At the r2SCAN shifted to the HSE06 gap level, BaTe4O9 [C2/c] shows an onset of direct absorption at 1 per μm of 4.41 eV, a computed onset above band gap of 0.12 eV, an onset of direct absorption at 10 per μm of 4.91 eV, a direct absorption at 589 nm of 0.00 per μm and an efficiency of an ideal solar cell 0.5 μm thick by direct absorption of 0.0 %. At the r2SCAN level, ThMg2 [Fd-3m] shows a colour CIELAB (L*) of 91, a colour CIELAB (a*) of -4, a colour CIELAB (b*) of 3 and a colour CIELAB (C*) of 5. According to r2SCAN, ZrTiBi [I4/mmm] has a sizes of spin moments (with spin-orbit coupling, Ti) of 0.86 μB. At the r2SCAN level, monoclinic CCaNa₃O₇P [P2₁/m] shows an electron density of states mass of 0.64 m_e, an effective density of conduction states at 300 K of 1.3e+19 per cm³, a distance to the next conduction band of 1.21 eV, a hole mass of 6.9 m_e, a hole density of states mass of 11 m_e and an effective density of valence states at 300 K of 9.4e+20 per cm³. According to r2SCAN, hexagonal Al₂Hf₆Pt [P6̄2m] has a volume of 20 Å³/atom. According to r2SCAN+rVV10, orthorhombic PdSe₂Tl₂ [Pbam] has an interband onset of 0.66 eV, a sunlight absorbed by an opaque piece of 54 %, a daylight through a 10 nm film of 34 %, a width of hyperbolic range of 0.00 eV and a mean interband ε2 from 800 to 2500 nm of 12. At the r2SCAN level, orthorhombic Mg₇Y₂ [Cmcm] shows an absorption of a small sphere in water (400 to 700 nm) of 19 μm²/μm³ and an absorption of a small sphere in water (700 to 1350 nm) of 3.8 μm²/μm³. At the r2SCAN level, Y2Ni4ZnSn3 [P-4m2] shows a field gradient Vzz (Y) of 1.70 ×10²¹ V/m², a field gradient's asymmetry (Y) of 0.44, a field gradient Vzz (Zn) of -0.20 ×10²¹ V/m², a field gradient's asymmetry (Zn) of 0.00, a quadrupole coupling size (Zn) of 0.594 MHz and a highest NQR line (Zn) of 0.178 MHz. At the r2SCAN+SOC level, triclinic CrF₆Ti [P1̄] shows an orbital moments (spins along [0.39 1 −0.58], Cr) of -0.028 μB, an orbital moments (spins along [0.39 1 −0.58], Ti) of -0.018 μB, an orbital moments (spins along [1 −0.73 −0.47], Cr) of -0.027 μB and an orbital moments (spins along [1 −0.73 −0.47], Ti) of -0.007 μB. At the r2SCAN+U+rVV10 level, orthorhombic Br₆Cs₂KTi [Immm] shows an energy of formation of -1.8 eV/atom. According to r2SCAN, Y3RhIr2Ga2Sn [Amm2] has a plasma frequency of 3.48 eV, a rms Fermi velocity of 4.14 ×10⁵ m/s, a resistivity times mean free path of 18.1 ×10⁻¹⁶ Ω m², a lowest plasma frequency of 2.57 eV, a highest plasma frequency of 4.77 eV and a resistivity times mean free path along best axis of 10.0 ×10⁻¹⁶ Ω m². Measurements on AgErGe (P-62m) find a volume of 20.03 Å³/atom (diffraction). According to r2SCAN, hexagonal AgErGe [P6̄2m] has a volume of 20 Å³/atom. According to r2SCAN, orthorhombic Hf₂In₃Zr [Cmmm] has an energy of formation of -0.3 eV/atom. At the r2SCAN level, orthorhombic LiO₈Ta₃ [Pmma] shows a cohesive energy with spin-orbit coupling of 6.91 eV/atom. According to r2SCAN, monoclinic Ac₅O₁₂Ta₂ [C2/m] has a net moment of 0.0 μB/atom. At the r2SCAN level, Ca3ZnIn3Ge2 [P-62m] shows a nearest neighbours (In–Ge) of 2.84 Å, a nearest neighbours (Zn–In) of 2.89 Å and a nearest neighbours (Ca–Zn) of 3.08 Å.